Simulation summary

* NiAg (space group P-6m2): DFT-PBE density of states at the Fermi level 0.886 states/eV per atom, mean Fermi velocity 3.322 10⁵ m/s
* MgLi6Zn (space group P4/mmm): LAK (remark: doubtful: it includes the strain energy of another functional's geometry) energy of formation 0.0 eV per atom
* TlAlNP (space group R3m): DFT-PBE density of states within about 0.2 eV of the Fermi level 0.372 states/eV per atom, mean Fermi velocity 5.712 10⁵ m/s
* MnFe2Co2Ni7 (space group Amm2), -2.4% biaxial strain in the (001) plane: SevenNet-0 (machine-learned potential) energy relative to the unstrained cell 11.22 meV/atom, mean in-plane stress, positive in tension -7.011 GPa
* MgCoAu (space group Amm2): SevenNet-0 (machine-learned potential) bulk modulus 91 GPa
* MnNiP (space group P-62m): SCAN density of states within about 0.2 eV of the Fermi level 0.598 states/eV per atom, spin polarisation near the Fermi level -11.35 %, largest spin moment on one atom 2.967 μB
* tantalum mononitride (space group P6_3/mmc), biaxial ε∥ = -3%, (0001) plane: DFT-PBEsol volume 10 Å³ per atom [measured: unstrained TaN (P63/mmc): volume 9.89 Å³/atom (diffraction)]
* Mg4ZnCdO6 (space group Pm), +1% biaxial strain in the (001) plane: DFT-r2SCAN longest distance from Mg to its first shell of neighbours 2.179 Å, strain normal to the (001) plane -0.536 %
* ordered Mg0.75Cd0.25O (space group Pm-3m): DFT-PBEsol (remark: doubtful) hole mass (harmonic mean over directions) 0.653 m_e
* SrRuO3 (space group Pnma): DFT-r2SCAN density of states within about 0.4 eV of the Fermi level 0.836 states/eV per atom
* CoPtCuNi (space group P4mm): EAM (force field) bulk modulus 167 GPa
* VTaSe4 (space group P-6m2), biaxial ε∥ = -2%, (0001) plane: PBE+D3(BJ) net moment 0.2 μB per atom